{"compound": "4H-ZnS", "space_group": "P63mc, hexagonal", "method": "r2SCAN", "average volume per atom [Å^3/atom]": 19.4, "lab value": "volume 19.81 Å³/atom (4-layer polytype, diffraction)"}
{"compound": "ZrSi5N8", "space_group": "R-3m, rhombohedral", "method": "GFN1-xTB (tight binding)", "remark": "without LO-TO splitting", "highest phonon wavenumber at q = 0 (without LO–TO splitting) [1/cm]": 757}